Computed values

With r2SCAN+rVV10, we obtain for tetragonal NaTlTe2 (I-42d, no. 122) a compression modulus of 18 GPa. With DFT (r2SCAN), we obtain for rhombohedral uranium(III) nitride (R-3m, no. 166) a compression modulus of 189 GPa. In experiments on UN (Fm-3m), the bulk modulus is 200 GPa. Calculations on orthorhombic GdCoC2 (Amm2, no. 38) with DFT (r2SCAN) yield a compression modulus of 173 GPa. Calculations on monoclinic V4Cr2C3H3 (C2/m, no. 12) (no spin) with DFT (r2SCAN) yield a compression modulus of 278 GPa. Calculations on Tl4BaTe3 (I4/mcm) with r2SCAN+rVV10 yield a compression modulus of 28 GPa. With DFT (r2SCAN), we obtain for LiLaAs2 (P21/m) a compression modulus of 61 GPa. With DFT (r2SCAN), we obtain for orthorhombic WReB4 (Pmma, no. 51) a compression modulus of 339 GPa. Calculations on orthorhombic Mn2NiSi6 (Cmmm, no. 65) (no spin) with DFT-PBE yield a compression modulus of 168 GPa. With DFT (r2SCAN), we obtain for hexagonal Mg2Pd3Zn2Pb (P63/mmc, no. 194) (no spin) a compression modulus of 74 GPa. With r2SCAN+rVV10, we obtain for KPbBi (P63mc) a compression modulus of 21 GPa. Calculations on ThCr2Si2-type SrPd2Sb2 (I4/mmm) with DFT (r2SCAN) yield a compression modulus of 78 GPa. Calculations on YAuSb2 (P4/nmm) with DFT (r2SCAN) yield a compression modulus of 77 GPa. With DFT-PBE, we obtain for TiAl2Si (P4/nmm) a compression modulus of 112 GPa. With DFT (r2SCAN), we obtain for rhombohedral Pd5Ag2CdSn2 (R-3m, no. 166) a compression modulus of 135 GPa. With DFT (r2SCAN), we obtain for orthorhombic W2Ir2PtB5 (Imm2, no. 44) a compression modulus of 307 GPa. With r2SCAN+rVV10, we obtain for rhombohedral strontium silicofluoride (R-3m, no. 166) a compression modulus of 78 GPa. With DFT (r2SCAN), we obtain for hexagonal HfBeSi (P63/mmc, no. 194) a compression modulus of 153 GPa. With DFT (r2SCAN), we obtain for tetragonal aluminium thiophosphate (P-42c, no. 112) a compression modulus of 15 GPa. Calculations on EuNi5P3 (Cmcm) with DFT-PBE yield a compression modulus of 151 GPa. Calculations on rhombohedral trilithium heptaphosphide (R3m, no. 160) with DFT (r2SCAN) yield a compression modulus of 20 GPa. Calculations on breithauptite (nickel monoantimonide) (P63/mmc, no. 194) with DFT (r2SCAN) yield a compression modulus of 125 GPa. With DFT-PBE, we obtain for hexagonal MoCrC2 (P-6m2, no. 187) a compression modulus of 340 GPa. With DFT (r2SCAN), we obtain for monoclinic Cs2Co2Sn3O10 (C2/m, no. 12) a compression modulus of 129 GPa. Calculations on monoclinic Th2Se3S (P21/m, no. 11) with r2SCAN+rVV10 yield a compression modulus of 96 GPa. Calculations on monoclinic MgSi(PO4)2 (C2, no. 5) (no spin) with DFT (r2SCAN) yield a compression modulus of 15 GPa. Calculations on tetragonal Rb3Mg2Cl2F9 (I4/mmm, no. 139) with r2SCAN+rVV10 yield a compression modulus of 43 GPa. Calculations on monoclinic KBeP (C2/m, no. 12) with r2SCAN+rVV10 yield a compression modulus of 32 GPa. With DFT-PBE, we obtain for rhombohedral trimagnesium dibismuthide (R32, no. 155) a compression modulus of 26 GPa. As measured, Mg3Bi2 (P-3m1) has a bulk modulus of 38.4 GPa (resonant ultrasound spectroscopy). With DFT (r2SCAN), we obtain for Cs2ScF5 (P4/mmm) a compression modulus of 23 GPa. With r2SCAN+rVV10, we obtain for trigonal KC3F (P-3m1, no. 164) a compression modulus of 77 GPa. Calculations on hexagonal Lu3Mg3Ga2B (P-62m, no. 189) (no spin) with DFT (r2SCAN) yield a compression modulus of 75 GPa. Calculations on BaLaMn2O6 (Fm-3m) with r2SCAN+U yield a compression modulus of 177 GPa.